Calculated properties

According to r2SCAN meta-GGA, monoclinic SrCa(TeO3)2 (P21/m) has a total magnetic moment per atom of 0.00 μB/atom. According to r2SCAN meta-GGA, SrCuGe3 (I4mm) has a r2SCAN electron-phonon resistivity at 300 K in the lowest-resistivity direction of 11.19 μΩ-cm, a r2SCAN electrical resistivity anisotropy ratio (max/min) of 7.26, a phonon-limited resistivity at 77 K from the Ziman formula (r2SCAN) of 2.78 μΩ-cm, a r2SCAN phonon-limited TCR at 300 K of 0.354 % per K, an electron transport lifetime τtr at 300 K (Drude model, r2SCAN) of 11.2 fs and a r2SCAN plasma frequency of 5.28 eV. At the r2SCAN meta-GGA level, CaBeSiO4 (I-4) shows an electronic part of the relative permittivity at the r²SCAN level of 2.77. According to PBEsol with the coupling to phonons, PtAg3 (Pm-3m) has a Sommerfeld constant γ of 4.13 mJ/(mol K²). According to PBEsol with the coupling to phonons, tetragonal intermetallic Hf2Ni (I4/mcm) has a Sommerfeld constant γ of 10.49 mJ/(mol K²). According to GGA-PBE, orthorhombic BaSbSe2I (Cmcm) has a volume per atom of 36.0 Å³/atom. According to HSE06 hybrid DFT, orthorhombic Si2(CN2)N2 (Aea2) has a computed smallest valence-to-conduction band separation at the same k-point of 5.83 eV. According to HSE06 hybrid DFT, rhombohedral LiLa2FeO6 (lithium lanthanum iron oxide) (R-3) has a computed bandgap of 2.75 eV. At the PBEsol, Reuss's bound at 300 K level, NbP2 (C2/m) shows a BR (300 K, PBEsol) of 160.5 GPa. According to r2SCAN meta-GGA, trigonal TlLuW2O8 (thallium lutetium tungsten oxide) (P-3m1) has a static εr of 10.9. According to DFT-LDA, monoclinic PdPtGe2Se2 (P21) has a total magnetic moment per atom of 0.00 μB/atom. According to GGA-PBE, orthorhombic CaIrB (calcium iridium boride) (Cmce) has an E_form of -0.54 eV per atom. At the r2SCAN meta-GGA level, orthorhombic intermetallic SrPtCd2 (Cmcm) shows a density of 8.78 g/cc, an energy above the convex hull of competing phases of -15 meV/atom, a crystal binding energy relative to isolated atoms of 3.01 eV per atom and a N(EF) of 0.50 per eV per atom. According to r²SCAN+rVV10, RbNaZn2P2 (Pmma) has a static εr of 14.9. According to r2SCAN meta-GGA, MgMo2CH4 (P-3m1) has a density of 5.92 g/cc, an energy above the convex hull of competing phases of 299 meV/atom, a crystal binding energy relative to isolated atoms of 3.65 eV per atom and a N(EF) of 0.43 per eV per atom. According to r2SCAN meta-GGA, rhombohedral Ba3Ho4O9 (barium holmium oxide) (R-3c) has a volume per atom of 16.7 Å³/atom. When Ba3Ho4O9 (R3) is measured, the volume is 16.86 Å³/atom (diffraction). At the r²SCAN+rVV10 level, orthorhombic Rb2PbO3 (rubidium lead oxide) (Cmc21) shows a total magnetic moment per atom of 0.00 μB/atom. According to GGA-PBEsol, Nb2Pd (Fmmm) has a volume per atom of 16.4 Å³/atom. At the r2SCAN meta-GGA level, tetragonal sodium hexafluorohafnate (P42/mnm) shows a total magnetic moment per atom of 0.00 μB/atom. At the a calculation of effective masses (r²SCAN on HSE06's structure, without spin-orbit coupling) level, AlSbO4 (I41md) shows an avg. mh* of 1.48 m_e, an electron effective mass for density of states calculations of 0.33 m_e, an electron effective mass in the lightest direction of 0.30 m_e, an electron effective mass in the heaviest direction of 0.36 m_e, a splitting between the lowest and next conduction bands at the conduction band minimum of 2.45 eV and a density of states effective mass of holes mdh of 1.44 m_e. According to r²SCAN+rVV10, orthorhombic KLiF2 (potassium lithium fluoride) (Pbca) has a density of 2.58 g/cc, an energy above the convex hull of competing phases of 49 meV/atom and a crystal binding energy relative to isolated atoms of 4.11 eV per atom. According to Boltzmann equation in PET-MAD, on a structure that the potential relaxed and DFT didn't, tetragonal RbGaBr2F2 (P4/mmm) (temperature: 300) has a relative coherence contribution to the lattice thermal conductivity at 300 K (BTE, machine-learned potential) of 6 %, a proportion of heat-carrying phonon scattering due to 4-phonon interactions at 300 K (Peierls-Boltzmann equation, machine-learning force field) of 14 % and a phonon mean free path at which the normalized cumulative κL reaches 0.5 (BTE with an MLFF, T = 300 K) of 6.5 nm. According to r²SCAN+rVV10, monoclinic KBi(IO3)4 (Cc) has a frequency of the softest optical mode at the Brillouin-zone center of 33 1/cm, a highest Γ-point phonon frequency including LO–TO splitting of 816 1/cm and a smallest principal static dielectric constant of 18.52. According to r²SCAN+rVV10, Cs2ZrH4F2 (I4/mmm) has a volume per atom of 21.9 Å³/atom. At the r2SCAN meta-GGA level, trigonal Tl2Pd3AuSe6 (thallium palladium gold selenide) (P-3m1) shows a r2SCAN plasma frequency of 1.95 eV, a ρ(300 K) for 8 nm × 8 nm wire from r2SCAN of 551.9 μΩ-cm, a phonon-limited resistivity at 77 K from the Ziman formula (r2SCAN) of 121.51 μΩ-cm, a r2SCAN phonon-limited TCR at 300 K of 0.34 % per K, an electron transport lifetime τtr at 300 K (Drude model, r2SCAN) of 2.4 fs and a maximum-to-minimum directional resistivity ratio of 1.08. According to r²SCAN+D4, orthorhombic antimony oxybromide (Cmcm) has a density of 5.12 g/cc and an energy above the convex hull of competing phases of 42 meV/atom. At the r2SCAN meta-GGA level, orthorhombic LuSBr (Pmmn) shows a high-frequency dielectric constant ε∞ of 4.32. At the r2SCAN meta-GGA level, rhombohedral lithium hexafluoroaluminate (R-3) shows a total magnetic moment per atom of 0.00 μB/atom. At the GGA-PBE level, cubic intermetallic Zr7Mo (Im-3m) shows a volume per atom of 21.6 Å³/atom. At the r2SCAN meta-GGA level, tetragonal intermetallic Lu2Pt (I4/mmm) shows a total magnetic moment per atom of 0.00 μB/atom. At the r2SCAN meta-GGA level, rhombohedral ZrSn(BO3)2 (R-3) shows a highest Γ-point phonon frequency without LO–TO splitting of 1236 1/cm, a Raman shift of the strongest line from 120 to 400 cm⁻¹ of 363 1/cm, a dS/dΩ of the strongest Raman line within 120–400 cm⁻¹ of 122.5 10⁻⁹ per cm and steradian, a Raman efficiency summed over all non-longitudinal modes between 120 and 400 cm⁻¹ of 168.7 10⁻⁹ per cm and steradian and a Raman area ratio A_peak/A_total (strongest peak within 120–400 cm⁻¹ over full spectrum) of 22 %. According to r²SCAN+rVV10, Rb2MoSe4 (Pnma) has a density of 4.23 g/cc, an energy above the convex hull of competing phases of -20 meV/atom and a crystal binding energy relative to isolated atoms of 3.62 eV per atom.